Computed values

We ran DFT-PBEsol on the (0001) surface of NaMo3Se3 in P63/m (11.2 Å film) and found that its E_vac − E_F is 4.6 eV.
Experiment gives Si3N4 (cubic spinel, Fd-3m) a band gap of 4.8 eV (powder, soft X-ray absorption and emission spectroscopy). We ran DFT-PBE on β-Si3N4 in P63/m and found that its theoretical bandgap is 4.3 eV.
When Nb replacing Ta (Nb_Ta) (next to 6 N) in Ta3CN2 in P-6m2 (1 out of 12) is calculated with DFT-PBE, the substitution energy is -0.1 eV.
When the (010) surface of CuSn4 in Ccce (6.0 Å slab) is calculated with PET-OMAD-S (machine-learned potential), the E_surf is 0.3 J/m^2.
We ran LAK on a nanosheet of Bi2Cl3I3 and found that its theoretical bandgap is 3.3 eV.
We ran DFT-PBEsol on the (0001) surface of Mn3Sn in P63/mmc (6.4 Å slab) and found that its E_vac − E_F is 4.5 eV.
When Hf replacing Zr (Hf_Zr) (14-fold site) in Zr6NiTe2 in P-62m (16.7% Hf substitution) is calculated with DFT (LDA) (remark: doubtful), the mean dopant–neighbour distance over the 2 closest atoms is 2.535 Å.
When a neutral single vacancy (V_Si) in diamond cubic Si (54-atom simulation cell) is calculated with DFT-PBE (remark: doubtful), the net spin magnetic moment per cell is 0.181 μ_B and the maximum site-projected spin moment is 0.011 μ_B.
When a nanosheet of NbSe2 in P63/mmc (2-layer) is calculated with r2SCAN+rVV10, the electronic density of states near the Fermi level (within about 0.2 eV) is 0.870 states/eV per atom.
When the (11-20) surface of PdAuSn2 in P-3m1 (4.2 Å film) is calculated with DFT-PBEsol (remark: doubtful), the electronic density of states near the Fermi level (within about 0.2 eV) is 0.355 states/eV per atom.
When a neutral P-on-As antisite in Al2PAs in P-4m2 (32-atom cell) is calculated with DFT-PBE, the mean outward relaxation of the nearest neighbours around the defect is -0.065 Å and the largest atomic shift in the host crystal is 0.065 Å.
When HfGeO4 in P21/m is calculated with DFT (LDA), the mean nearest-neighbour (NN) distance of germanium for a coordination number of 7 is 2.119 Å.